DFT results

HSE06 gives SnGe4Te4S (R3m, no. 160) a calculated least direct gap of 0.74 eV and a calculated band gap with spin-orbit coupling of 0.69 eV.

HSE06 gives BaTi3Nb4O17 (Cmcm) a calculated least direct gap of 3.99 eV.

HSE06 gives Er3InS6 (Cmc21, no. 36) (remark: 4f levels left out) a calculated least direct gap of 3.18 eV and a calculated band gap with spin-orbit coupling of 2.97 eV.

HSE06 predicts that Sc3AlO6 (R-3) has a calculated least direct gap of 6.34 eV.

HSE06 gives KTaWO6 (R3m, no. 160) a calculated least direct gap of 3.21 eV.

HSE06 gives stannite-type Cu2ZnGeS4 a calculated least direct gap of 1.67 eV. Measurements on Cu2ZnGeS4 (I-42m) find a band gap of 2.25 eV (stannite, 300 K, direct).

HSE06+D3 predicts that Ta3TeI7 (P63mc, no. 186) has a calculated least direct gap of 1.20 eV, a calculated band gap with spin-orbit coupling of 1.08 eV, a density of 7.90 g/cm³ and an energy above competing phases of -45 meV/atom.

optB86b-vdW predicts that zinc-blende CdS has a calculated least direct gap of 1.01 eV. In the lab, it shows a band gap of 2.42 eV (sphalerite, 298 K).

HSE06+D3 gives Li2HgSBr2 (Cmc21) a calculated least direct gap of 4.67 eV, a calculated band gap with spin-orbit coupling of 4.55 eV, a density of 4.68 g/cm³ and an energy above competing phases of 43 meV/atom.

HSE06 gives InSb3Se6 (P21/m, no. 11) a calculated least direct gap of 0.67 eV and a calculated band gap with spin-orbit coupling of 0.63 eV.

HSE06 predicts that Cu4ZnP10 (R3m, no. 160) has a calculated least direct gap of 0.29 eV.

HSE06 predicts that RbBiO2 (C2/c, no. 15) has a calculated least direct gap of 3.05 eV.

HSE06 gives Li3ScBr6 (C2, no. 5) a calculated least direct gap of 4.55 eV and a calculated band gap with spin-orbit coupling of 4.34 eV.

HSE06 gives orthorhombic FeSi2 a calculated least direct gap of 1.72 eV. In the lab, FeSi2 (Cmce) shows a smallest direct gap of 0.89 eV (beta-FeSi2, single crystal, 80 K, photoconductivity).

HSE06 gives MgMn4O8 (Imm2, no. 44) a calculated least direct gap of 2.55 eV, a density of 4.36 g/cm³ and an energy above competing phases of 45 meV/atom.

HSE06 predicts that Na2VO3 (C2/m, no. 12) has a calculated least direct gap of 3.03 eV.

HSE06 gives CdSc2O4 (Fd-3m) a calculated least direct gap of 4.54 eV.

HSE06 gives BaYCuSe3 (Cmcm, no. 63) a calculated least direct gap of 2.08 eV and a calculated band gap with spin-orbit coupling of 1.68 eV.

HSE06 predicts that TlAsSe3 (R3m, no. 160) has a calculated least direct gap of 1.08 eV.

HSE06 predicts that CdTiTeO6 (P312, no. 149) has a calculated least direct gap of 4.37 eV, a calculated band gap with spin-orbit coupling of 3.88 eV, a density of 5.73 g/cm³ and an energy above competing phases of -11 meV/atom.

HSE06 predicts that Ba5Nb2O10 (Cmc21, no. 36) has a calculated least direct gap of 4.41 eV, a calculated band gap with spin-orbit coupling of 4.35 eV, a density of 5.86 g/cm³ and an energy above competing phases of 24 meV/atom.

HSE06 gives CCl2F2 (Fdd2, no. 43) a calculated least direct gap of 7.27 eV.

HSE06 predicts that PbAs2O6 (P-31m) has a calculated least direct gap of 4.24 eV.

r2SCAN+rVV10 predicts that Sr2Ga2O5 (Ima2, no. 46) has a calculated least direct gap of 2.39 eV.

HSE06+D3 gives chalcopyrite ZnSiAs2 (I-42d) a calculated least direct gap of 1.70 eV, a calculated band gap with spin-orbit coupling of 1.63 eV, a density of 4.86 g/cm³ and an energy above competing phases of -101 meV/atom. Experiment gives it a smallest direct gap of 2.12 eV (chalcopyrite, 300 K, A transition, pseudodirect material), a band gap of 1.7 eV and a density of 4.7 g/cm³ (chalcopyrite).

HSE06 predicts that corundum-type Mg4Nb2O9 has a calculated least direct gap of 5.28 eV.

HSE06 gives InGaTe3 (Cc) a calculated least direct gap of 1.44 eV, a calculated band gap with spin-orbit coupling of 1.22 eV, a density of 5.43 g/cm³ and an energy above competing phases of 3 meV/atom.

HSE06 predicts that Ga4GeSb2Te (I-42m) has a calculated least direct gap of 0.82 eV and a calculated band gap with spin-orbit coupling of 0.59 eV.

HSE06 gives Cu2ZnSnTeSe3 (Cm, no. 8) a calculated least direct gap of 0.50 eV and a calculated band gap with spin-orbit coupling of 0.41 eV.

HSE06 predicts that Ra3In4O9 (R-3m, no. 166) has a calculated least direct gap of 2.77 eV and a calculated band gap with spin-orbit coupling of 2.74 eV.

HSE06 predicts that chalcopyrite BeGeAs2 has a calculated least direct gap of 1.66 eV and a calculated band gap with spin-orbit coupling of 1.10 eV.

r2SCAN predicts that Mg2TeO5 (Cmcm, no. 63) has a calculated least direct gap of 3.06 eV.